Calculated properties

Compound, Symmetry, System, Theory, Remark, Result, experimental value
Ta8Rh, I4/mmm, "(110) surface, 13.6 Å film", LDA, -, calculated energy band gap 0.00 eV, -
stannite-type Cu₂HgSiTe₄, -, "Si-site Zn (ZnSi), 1/4 substitution", r²SCAN+rVV10, doubtful: it includes the strain energy of another functional's geometry, substitutional energy -0.29 eV, -
tetragonal HfCoAl₂, P4/mmm, "Hf-site Ti (TiHf), 1/8 substitution", r²SCAN, -, lattice parameter a 2.926 Å; c 6.910 Å; average distance from the impurity site to the 12 nearest atoms 2.919 Å; relative change in volume per atom -0.947 %, -
tetragonal Y₄ZnSe₃, I4/mmm, "Se-site P (PSe) (site 1 of 2), 1/12 substitution", PBEsol, -, density of electronic states g(E) within roughly 0.4 eV on either side of the Fermi level 0.528 states/eV per atom, -
tetragonal Mg₆CuGaO₈, P4/mmm, "neutral antisite Cu on the Mg sublattice (CuMg) (site 1 of 3), 32-atom simulation cell", PBEsol, -, density of electronic states g(E) within roughly 0.4 eV on either side of the Fermi level 0.186 states/eV per atom, -
Pd₂Al, -, "thin (001)-oriented layer, thickness of about 15 Å, with substitution of the outermost Pd by Au", PBEsol, -, mean distance to the closest neighbouring atom 2.577 Å; vertical distance between the top and bottom atoms 13.24 Å; minimum distance d_min from a substitution site to any atom in the rest of the slab 2.664 Å, -
monoclinic SnGeSe₃, P2₁/c, "2D form, 2L", rVV10, -, harmonic average of the effective mass of holes over crystal directions 0.714 m₀, -
monoclinic Mn₇FeB₈, Cm, -, PBEsol, -, crystal density 6.786 g cm⁻³; mean distance to the closest neighbouring atom 1.967 Å; lattice parameter a 8.128 Å; lattice parameter b 5.923 Å; c 5.357 Å; β (conventional cell) 90.01 degrees, -
monoclinic Y₄Ir₄Ga, C2/m, "neutral Y vacancy (VY) (6-fold site), 27-atom simulation cell", PBEsol, -, density of electronic states g(E) within roughly 0.4 eV on either side of the Fermi level 0.606 states/eV per atom, -
monoclinic HfGe₃Si₂N₈, C2/m, "N-site As (AsN) (next to 1 Ge, 1 Hf and 2 Si), 1/16 substitution", MACE-MPA-0 (machine-learned potential), -, substitutional energy 3.70 eV, -
A-type La₂O₃, -, "O-site H (HO) (4-fold site), 1/27 substitution", r²SCAN+D3(BJ)-ATM, -, calculated maximum gap around the Fermi energy 4.155 eV; calculated energy of the lowest unoccupied state relative to the highest occupied state 0.000 eV, undoped La2O3 (P-3m1): band gap 5.5 eV (optical edge)
tetragonal Ta₂Mn(001) surface, I4/mmm, slab thickness = 4.8 Å, HSE03, -, density of electronic states g(E) within roughly 0.2 eV on either side of the Fermi level 0.857 states/eV per atom; spin polarisation in the vicinity of the Fermi level 13.76 %; maximum spin magnetic moment on a single atom 1.154 μ_B, -
triclinic ordered In₀.₅Al₀.₅As₀.₂₅Sb₀.₇₅, P1, "neutral antisite As on the Sb sublattice (AsSb) (next to 3 Al and 1 In), 32-atom simulation cell", RS-DDH, -, calculated maximum gap around the Fermi energy 0.638 eV; calculated energy of the lowest unoccupied state relative to the highest occupied state 0.638 eV, -
Zr2TiSi2, P4/mbm, "(100) surface, 6.8 Å film", PBEsol, -, surface energy σ 2.56 J/m^2, -
tetragonal NpS₂, P4/nmm, "S-site As (AsS) (8-fold site), 1/16 substitution", PBEsol, -, density of electronic states g(E) within roughly 0.4 eV on either side of the Fermi level 1.852 states/eV per atom; spin polarisation in the vicinity of the Fermi level 89.89 %; total spin magnetic moment of the cell 28.93 μ_B; maximum spin magnetic moment on a single atom 3.299 μ_B, -
Mg3Y2Si3N8, Pm, "neutral N vacancy (site 4 of 6), 32-atom cell, from the pure elements", PBEsol, -, formation energy 3.06 eV, -
hexagonal ordered Cs₀.₅Rb₀.₅LaO₂, P6̄m2, -, PBEsol, without LO-TO splitting, highest Γ-point phonon frequency 425 1/cm, -
hexagonal Y₆FeSn₂(101̄0) surface, P6̄2m, slab thickness = 7.0 Å, PBEsol+DMFT, -, largest long-lived d-shell local moment in the paramagnetic state 0.376 μ_B; largest instantaneous d-shell magnetic moment 1.915 μ_B; ratio of the quasiparticle effective mass to the band mass 1.075, -
rhombohedral Co₃Pd₃Ni(112̄0) surface, R3m, slab thickness = 6.5 Å, vdW-DF2, doubtful: it includes the strain energy of another functional's geometry, surface energy σ 1.27 J/m^2, -
rhombohedral Y₈BTe₄Se₃, R3̄m, -, r²SCAN+SOC, -, density of electronic states g(E) within roughly 0.4 eV on either side of the Fermi level 0.344 states/eV per atom, -
orthorhombic ordered Mg₀.₇₅Hg₀.₂₅S, Cmmm, -, HSE06, -, calculated maximum gap around the Fermi energy 1.129 eV; calculated energy of the lowest unoccupied state relative to the highest occupied state 1.129 eV, -
tetragonal La₂Au₄Ga₃Sb, P4̄m2, "neutral antisite Ga on the Au sublattice (GaAu) (site 2 of 3), 30-atom simulation cell", HSEsol, -, density of electronic states g(E) within roughly 0.4 eV on either side of the Fermi level 0.356 states/eV per atom, -
tetragonal Fe₆Pt₂PdNi, P4mm, -, r²SCAN, -, single-crystal elastic constant C13 165.5 GPa; single-crystal elastic constant C33 219.9 GPa; single-crystal elastic constant C44 89.05 GPa; maximum spin magnetic moment on a single atom 3.299 μ_B; ν (Hill average) 0.373, -
monoclinic HfWO₅, C2/m, "neutral Xe interstitial defect (Xeᵢ), 28-atom simulation cell", PBE0, -, calculated maximum gap around the Fermi energy 3.476 eV; calculated energy of the lowest unoccupied state relative to the highest occupied state 3.476 eV, -
monoclinic InTaO₄, C2/m, "Ta-site W (WTa), 1/6 substitution", HSE06, -, calculated maximum gap around the Fermi energy 3.074 eV; calculated energy of the lowest unoccupied state relative to the highest occupied state 1.930 eV; total spin magnetic moment of the cell 1 μ_B, -
cubic Sr₃PbO₄, Pm3̄m, -, PBEsol, -, formation enthalpy -2.38 eV per atom, -
trigonal Ag₂HPO₄, P3₁12, "Ag-site Pt (PtAg) (5-fold site), 1/6 substitution", r²SCAN+rVV10, -, total spin magnetic moment of the cell 1 μ_B; maximum spin magnetic moment on a single atom 0.262 μ_B, -
Cs₂RbScF₆, -, "thin (110)-oriented layer, thickness ≈ 13 Å, indices referred to the ordered cell, H substituted for the outermost F", LDA, -, electron affinity 1.74 eV, -
Ba3In2As4, C2/m, -, PET-MAD-S 1.6 (machine-learned potential), -, bulk elastic modulus 32 GPa, -
orthorhombic Mg₂La₃Pt₂AuIn, Amm2, -, r²SCAN, -, formation enthalpy -0.94 eV per atom, -
monoclinic LaY₂Ni₄Zn₂(010) surface, C2/m, slab thickness = 8.2 Å, HSE06, -, calculated energy band gap 0.00 eV, -
monoclinic SrYAuSe₂S, Pm, -, PBEsol, -, formation enthalpy -1.51 eV per atom, -